With DFT (r2SCAN), we obtain for diamond-cubic Ge (Fd-3m) a Hill shear modulus of 54.09 GPa, a polycrystalline Young's modulus (Hill) of 129.4 GPa, a C11 of 125.3 GPa, a C12 of 43.84 GPa and a C44 of 65.39 GPa. In the lab, Ge (Fd-3m) shows a shear modulus of 55 GPa (polycrystal, 298 K), a Young's modulus of 133 GPa (polycrystal, 298 K), a C11 of 128.53 GPa (single crystal, 293 K, high purity), a C12 of 48.3 GPa (diamond, 300 K) and a C44 of 67 GPa (single crystal, 293 K, ultrasonic).

Calculations on RuCo (No. 194) with DFT-PBEsol yield a V/N of 12.0 Å^3/atom.

Calculations on cupric fluoride (CuF2) (No. 61) (uniaxially strained by +1% along [100]) with r2SCAN+rVV10 yield a maximum local spin moment of 0.743 μB, an energy relative to the unstrained structure of 0.290 meV per atom and an applied uniaxial stress (σ > 0 for tension) of 0.863 GPa. Measurements on unstrained CuF2 (monoclinic distorted rutile, P21/c) find an ordered moment of 0.75 μB (for Cu, neutron powder diffraction).

With DFT-PBE, we obtain for PtCu5Al2 (R-3m) a unit cell dimension a of 4.189 Å, a unit cell dimension c of 20.55 Å, a mass density of 9.037 g/cm³ and a mean nearest-neighbour distance of 2.504 Å.

Calculations on RhPtCoFe (No. 47) (at the lattice parameters of FeCoPtNi) with DFT-PBEsol yield a density of states within about 0.2 eV of the Fermi energy of 1.129 states/eV per atom, an average band velocity magnitude at EF of 3.063 10⁵ m/s, a spin polarization near the Fermi level of 17.91 % and a maximum local spin moment of 2.650 μB.

Calculations on CoPt2Si6 (Immm) with DFT-PBEsol yield a V/N of 14.7 Å^3/atom.

Calculations on KLi3H8N4 (I-4) with HSE06@PBE yield a calculated smallest direct gap of 3.789 eV.

Calculations on TiCo6SiGe5 (No. 183) (uniaxially strained by +1.5% along [0001]) with SevenNet-l3i5 (machine-learned potential) yield a V/N of 12.9 Å^3/atom.